{"formula": "hexagonal Mg₃BN₃", "xc": "DFT (r2SCAN)", "ε_elec from r2SCAN": 3.84}
{"formula": "Y₂HfO₅", "sg": "Cmcm", "xc": "DFT (r2SCAN)", "calculated density [g/cm^3]": 5.84, "energy above the convex hull of competing phases [meV per atom]": 50, "cohesive energy E_c [eV atom⁻¹]": 7.43}
{"formula": "ScTiGe", "sg": "I4/mmm", "xc": "DFT (r2SCAN)", "calculated density [g/cm^3]": 4.90, "energy above the convex hull of competing phases [meV per atom]": 17, "cohesive energy E_c [eV atom⁻¹]": 4.98, "N(E_F) [per eV per atom]": 0.52}
{"formula": "Sr₂Au₆Si₃", "sg": "P-62m", "xc": "DFT (r2SCAN)", "atomic volume [Å³ per atom]": 20.8}
{"formula": "ScAl₂B₆(0001) surface", "sg": "P6/mmm", "case": "slab: large", "xc": "BEEF-vdW, on RPBE's structures", "O adsorption energy (BEEF-vdW) [eV]": -1.07}
{"formula": "Sm₃Ga₅O₁₂", "sg": "Ia-3d", "xc": "DFT (r2SCAN)", "STH level depth [eV]": 1.77, "hole self-trapping energy [eV]": 0.535}
{"formula": "HfRh₂Au", "sg": "Fm-3m", "xc": "DFT (r2SCAN)", "net magnetization [μB/atom]": 0.00}
{"formula": "Cu₆MoO₈", "sg": "Pm-3", "xc": "hybrid DFT (HSE06)", "remark": "the magnetic order is undecided", "maximum magnetic moment on an individual atom [Bohr magnetons]": 1.25, "magnetization [T]": 0.00, "E(lowest non-FM order) − E(FM) [meV per magnetic atom]": -26}
{"formula": "double perovskite Ba₂YbTaO₆", "expt.": "volume 14.77 Å³/atom (diffraction)", "xc": "DFT (r2SCAN)", "atomic volume [Å³ per atom]": 14.8}
{"formula": "Pb3(PO4)2", "sg": "C2/c", "case": "(100) surface", "xc": "DFT (r2SCAN)", "CBM depth below vacuum (semi-local functional) [eV]": 1.89, "ionisation potential from a semi-local functional [eV]": 5.71}
{"formula": "RhGeTe₄", "sg": "P2/m", "xc": "r2SCAN+rVV10", "calculated density [g/cm^3]": 7.52, "energy above the convex hull of competing phases [meV per atom]": 25, "cohesive energy E_c [eV atom⁻¹]": 3.57, "N(E_F) [per eV per atom]": 0.37}
{"formula": "Ag2TeS3", "sg": "Cc", "case": "(021) surface", "xc": "r2SCAN+rVV10", "specific surface energy [J m⁻²]": 0.40}
{"formula": "Ce₃Mn₄Ge₄", "sg": "Immm", "xc": "DFT (r2SCAN)", "calculated density [g/cm^3]": 6.96, "energy above the convex hull of competing phases [meV per atom]": 26, "cohesive energy E_c [eV atom⁻¹]": 4.27, "N(E_F) [per eV per atom]": 0.58}
{"formula": "BaAgSF", "sg": "P4/nmm", "xc": "DFT (r2SCAN)", "bulk modulus [GPa]": 58}
{"formula": "ZnBe₃Te₄", "sg": "P-43m", "xc": "DFT (r2SCAN)", "E_form [eV atom⁻¹]": -0.47}
{"formula": "chalcopyrite MgSnP₂", "xc": "hybrid DFT (HSE06)", "calculated minimum direct band gap [eV]": 2.14}
{"formula": "K2Ca2(CO3)3", "sg": "R3", "xc": "r2SCAN+rVV10", "calculated density [g/cm^3]": 2.73, "energy above the convex hull of competing phases [meV per atom]": 9, "cohesive energy E_c [eV atom⁻¹]": 5.73}
{"formula": "InHf3N2", "sg": "P63/mmc", "xc": "r2SCAN+rVV10", "shear modulus μ [GPa]": 120, "modulus of elasticity in tension [GPa]": 298}
{"formula": "TlNdTe2", "sg": "R-3m", "xc": "r2SCAN+rVV10", "bulk modulus [GPa]": 34}
{"formula": "ZnGeAsP(110) surface", "sg": "I2₁2₁2₁", "xc": "band alignment (HSE06, as a correction to r2SCAN+rVV10)", "remark": "about 0.4 eV more on a face of like energy", "HSE06 CBO vs. CdTe at the lowest-energy facet [eV]": 0.40}
{"formula": "Ti₁₅VS₃₂", "sg": "C2/m", "xc": "r2SCANh", "calculated density [g/cm^3]": 3.16, "energy above the convex hull of competing phases [meV per atom]": 28}
{"formula": "Li2BaSrH6", "sg": "Fm-3m", "xc": "hybrid DFT (HSE06)", "E_form [eV atom⁻¹]": -0.57}
{"formula": "Pt₈Ga₇Sn₈Te", "sg": "F-43m", "xc": "DFT (r2SCAN)", "calculated density [g/cm^3]": 10.57, "energy above the convex hull of competing phases [meV per atom]": 55, "cohesive energy E_c [eV atom⁻¹]": 4.39, "N(E_F) [per eV per atom]": 0.28}
{"formula": "MnSn₂O₆", "sg": "P4₂/mnm", "case": "element: Mn", "xc": "PBEsol+U+V (U and V by linear response)", "maximum local magnetic moment (PBEsol+U+V) [Bohr magnetons]": 2.84}
{"formula": "BaAl₄S₇(011) surface", "sg": "Pmn2₁", "xc": "DFT (r2SCAN)", "remark": "may be polar", "specific surface energy [J m⁻²]": 0.63}
{"formula": "Cs2Zn3SnP4", "sg": "Ibam", "xc": "r2SCAN+rVV10", "net magnetization [μB/atom]": 0.00}
{"formula": "Mg₅TeSe₄", "sg": "I-4m2", "xc": "r2SCAN+rVV10", "atomic volume [Å³ per atom]": 27.4}
{"formula": "AuZnGa", "sg": "F-43m", "xc": "DFT (r2SCAN)", "calculated density [g/cm^3]": 10.01, "energy above the convex hull of competing phases [meV per atom]": -2, "cohesive energy E_c [eV atom⁻¹]": 2.77, "N(E_F) [per eV per atom]": 0.32}
{"formula": "BeGeSb₂", "sg": "I-42d", "case": "Ag in an interstitial position", "xc": "a hydrogen-like model (on r2SCAN+rVV10's band mass)", "remark": "a hydrogen-like estimate", "defect donor level below the conduction band edge [eV]": 0.02, "deepest defect energy level (above the VBM or below the CBM, whichever is closer) [eV]": 0.02}
{"formula": "TbP₃S₆", "sg": "P2₁/m", "xc": "hybrid DFT (HSE06)", "remark": "4f levels left out", "calculated minimum direct band gap [eV]": 0.99}
{"formula": "Ti₂GeSi(012) surface", "sg": "P2₁/m", "xc": "DFT (r2SCAN)", "specific surface energy [J m⁻²]": 1.36}
{"formula": "Ag₂CdSiSe₃S", "sg": "Cm", "xc": "G0W0 with the Wannier-Mott model (from r2SCAN)", "remark": "estimated for the indirect exciton, with the direct one at 1.74 eV, and with the binding by the Wannier-Mott model", "calculated optical gap E_opt from G_0W_0 plus the Bethe-Salpeter equation [eV]": 1.63}